Calculated properties

[SevenNet-l3i5 (machine-learned potential)] TiNiGe₂ in Pmn2₁, -2.25% equibiaxial strain in (001) (remark: doubtful: it relaxed to a cell whose proportions differ from the given one's by over 8%): mean atomic volume = 14.6 Å³ per atom
[MACE-MPA-0+D3(BJ) (machine-learned potential)] ordered Si₁.₅Ge₁.₅N₄ in Pm, +1.5% equibiaxial strain in (010): mean atomic volume = 11.7 Å³ per atom
[PBE+U] Na₂MnGeO₅ in P4/nmm: magnetization M = 0.00 μB/atom
[r2SCAN meta-GGA] NbO in Pm-3m: length of lattice vector a = 4.218 Å, crystallographic density Dx = 7.229 g/cm³, mean nearest-neighbour (NN) spacing = 2.109 Å [measured: a = 4.211 Å (cubic), density 7.3 g/cm³ (cubic, theoretical density)]
[DFT (PBE)] Tm₅Ni₆Cd₁₁ in Cmmm: length of lattice vector a = 14.79 Å, b-axis length = 14.87 Å, lattice parameter c = 4.000 Å
[MACE-MPA-0 (machine-learned potential)] ZrNb₃C₂N₂ in Pm: ΔHf = -0.64 eV per atom
[DFT (PBEsol)] ScGe₂GaSe₅ in P3m1 (remark: doubtful): average DOS within approximately ±0.2 eV of the Fermi level = 0.111 states/eV per atom
[r2SCAN meta-GGA] wurtzite BP in P6₃mc: crystallographic density Dx = 2.981 g/cm³, mean nearest-neighbour (NN) spacing = 1.957 Å, length of lattice vector a = 3.188 Å, lattice parameter c = 5.290 Å, average of the 4 shortest interatomic distances from the P site = 1.963 Å [measured: BP (F-43m): density 2.89 g/cm³]
[DFT (PBE)] RbInZr2O6 in I-42m, at 2 GPa: mean atomic volume = 13.6 Å³ per atom
[PET-MAD-S 1.6 (machine-learned potential)] ordered SnS₁.₇₅Se₀.₂₅ in R3m, -0.8% equibiaxial strain in (101̄0): mean atomic volume = 23.7 Å³ per atom
[DFT (PBEsol)] Sb₂POBr in P4/nmm: mean atomic volume = 21.7 Å³ per atom
[rev-vdW-DF2] MoSeTe in Amm2: energy relative to the ordered Pm structure = 7.338 meV per atom
[GFN1-xTB (tight binding)] ordered AlP₀.₅As₀.₅ in R3m, +1% biaxial (0001) strain at constant perpendicular cell length: total energy per atom referenced to zero strain = 2.186 meV per atom, direction-averaged in-plane stress σip (positive for tension) = 1.586 GPa
[DFT (PBE)] tetragonal SrTiO3 in I4/mcm, -1% biaxial strain in the (001) plane (remark: without LO-TO splitting): highest optical phonon frequency at Γ = 803 cm⁻¹ [measured: unstrained SrTiO3 (cubic perovskite, Pm-3m): highest zone-centre phonon 546 cm⁻¹ (earlier experimental reports)]
[PET-OMAD-S (machine-learned potential)] PtPd2Ni3Si3 in Amm2: mean atomic volume = 12.4 Å³ per atom
[HSEsol] Y₃Sc₄N₇ in R3̄m, R3̄m ordered phase, 43% dissimilar pairs: computed bandgap energy = 0.86 eV
[DFT (PBEsol)] IrMnCoSi in F-43m: largest atomic spin magnetic moment = 3.172 μ_B, Poisson's ratio (Voigt–Reuss–Hill average) = 0.345, polycrystalline longitudinal sound velocity = 5.699 km/s, aggregate shear-wave velocity VS = 2.769 km/s, elastic Debye temperature θD = 403.1 K
[GFN1-xTB (tight binding)] ordered In₀.₂₅Ga₀.₇₅P in R3m, -1.5% equibiaxial strain in (0001): total energy per atom referenced to zero strain = 4.901 meV per atom, direction-averaged in-plane stress σip (positive for tension) = -2.314 GPa
[MACE-MPA-0 (machine-learned potential)] In₂GaAlO₆ in Cm: softest optical mode frequency at q = 0 (negative if unstable) = 63.30 cm⁻¹
[PET-OMAD-S (machine-learned potential)] CdMg₃S₂Se₂ in P3m1: ΔHf = -1.12 eV per atom
[PET-OMat-S+D3(BJ) (machine-learned potential)] Ga₄TeSe₂S in P3m1: B0 = 24 GPa
[r2SCAN meta-GGA] RbMn₂F₇ in Cmmm: largest atomic spin magnetic moment = 3.760 μ_B
[DFT (PBEsol)] TlAgI₂ in P4/mmm (remark: without LO-TO splitting): highest optical phonon frequency at Γ = 105 cm⁻¹
[DFT-LDA] LiBSe₂ in P3m1, +3% equibiaxial strain in (0001) (remark: without LO-TO splitting): highest optical phonon frequency at Γ = 766 cm⁻¹